At the HSE06+D3(BJ) level, BiFS (Pnma, orthorhombic) shows a calculated smallest direct gap of 2.832 eV.

According to evGW0@r2SCAN, MoO6Sc2 (I-42m, tetragonal) has a calculated smallest direct gap of 5.504 eV.

At the evGW0@r2SCAN level, W2Mo2Se3Te5 (Cm) (at 2 GPa) shows a calculated smallest direct gap of 1.415 eV.

According to HLE17, Cd2O10P2U (C2/m, monoclinic) has a calculated smallest direct gap of 1.266 eV.

At the HSE06+D3(BJ) level, C5H8BrIN2OSe (P-1, triclinic) shows a calculated smallest direct gap of 3.421 eV, a hole mass (harmonic mean over directions) of 3.863 m_e, a shear modulus (Hill average) of 5.60 GPa, a Young's modulus (Hill average) of 14.63 GPa and a Poisson's ratio (Hill average) of 0.307.

According to HSE06@PBE, Ba2HfO4 (I4/mmm, tetragonal) (+1% biaxial strain in the (110) plane) has a calculated smallest direct gap of 5.151 eV.

According to DFT-r2SCAN, Ag2CaS4Si (Pmn2_1, orthorhombic) has a calculated smallest direct gap of 2.554 eV.

According to DFT-HSE06, SrAu2GeO4 (I222) has a calculated smallest direct gap of 2.228 eV and a median energy of the optical transitions of 6.786 eV.

At the r2SCAN0 level, CCl3F3Si (C2/m) (+1.6% uniaxial strain along [100]) shows a calculated smallest direct gap of 9.078 eV.

According to evGW@r2SCAN, C2H6Zn (P2_1/c, monoclinic) (at 2 GPa) has a calculated smallest direct gap of 7.396 eV.

According to DFT-HSE06, CdMg2O7Zn4 (R3m, rhombohedral) has a calculated smallest direct gap of 2.031 eV.

According to MS0, C12H12S4 (P2_1/c, monoclinic) (at 1 GPa) has a calculated smallest direct gap of 1.850 eV.

According to HSE06+D3(BJ), Al2As3B4N3 (Amm2, orthorhombic) has a calculated smallest direct gap of 1.450 eV.

According to r2SCAN+D3(BJ), MgO4Sn3 (P4mm, tetragonal) (at 0.5 GPa) has a calculated smallest direct gap of 2.021 eV.

At the vdW-DF-C09 level, Sr3Sc4O9 (R3) shows a calculated smallest direct gap of 3.642 eV.

At the DFT-HSE06 level, β′-MoO3 (P2_1/c, monoclinic) (at 3 GPa) shows a calculated smallest direct gap of 3.081 eV. In experiments on MoO3 (orthorhombic alpha-MoO3, Pnma), the smallest direct gap is 3.2 eV (nanostructure, diffuse reflectance spectroscopy).

At the DFT-r2SCAN level, Cd8Mg2SeSTe8 (P1) (at 3 GPa) shows a calculated smallest direct gap of 1.504 eV.

At the DFT-HSE06 level, K5LiSbAs (R3m) shows a calculated smallest direct gap of 1.133 eV.

At the HSE03 level, CuS2Sc (R-3m, rhombohedral) shows a calculated smallest direct gap of 2.985 eV and a hole mass (harmonic mean over directions) of 0.476 m_e. Experimentally, CuS2Sc (P3m1) has a smallest direct gap of 2.3 eV (optical absorption).

According to SG4, BaBr2H4O2 (C2/m, monoclinic) (on the lattice of SrH4O2Br2) has a calculated smallest direct gap of 5.223 eV.

According to DFT-HSE06, Al4CaMg4N8Sr (P1, triclinic) (+0.75% biaxial strain in the (001) plane) has a calculated smallest direct gap of 3.645 eV, an energy relative to the unstrained cell of 1.114 meV/atom and a mean in-plane stress, positive in tension of 2.064 GPa.

According to GW (G0W0 from PBEsol), AlAs3Ga3P (P3m1, trigonal) has a calculated smallest direct gap of 1.605 eV.

At the TASK level, N3WY (C2/c, monoclinic) (at 2.5 GPa) shows a calculated smallest direct gap of 3.376 eV.

According to DFT-HSE06, Bi4O12Ti3 (I4/mmm, tetragonal) (at 5 GPa) has a calculated smallest direct gap of 3.938 eV.

At the DFT-HSE06 level, Mg2AsBiO6 (R3) shows a calculated smallest direct gap of 4.053 eV and a hole mass (harmonic mean over directions) of 2.109 m_e.

At the DFT-HSE06 level, SrSn3Ti4O12 (Amm2) (at 8 GPa) shows a calculated smallest direct gap of 1.953 eV.

At the r2SCAN+rVV10 level, As2BrCa4I (R-3m, rhombohedral) shows a calculated smallest direct gap of 2.085 eV.

At the DFT-PBEsol level, Cd2SSe2TeZn2 (Amm2, orthorhombic) shows a calculated smallest direct gap of 0.325 eV.

At the DD-RSH-CAM level, Kr (R-3m, rhombohedral) shows a calculated smallest direct gap of 12.58 eV. As measured, Kr (solid, Fm-3m) has a band gap of 11.7 eV (20 K, optical absorption).

At the DFT (LDA) level, C16H14IN3S2 (P1, triclinic) (at 3 GPa) shows a calculated smallest direct gap of 2.480 eV.

According to rev-vdW-DF2, CdClI (P21/m) has a calculated smallest direct gap of 2.209 eV.

At the DFT-HSE06 level, Be4P3Rb (R-3m, rhombohedral) shows a calculated smallest direct gap of 1.992 eV.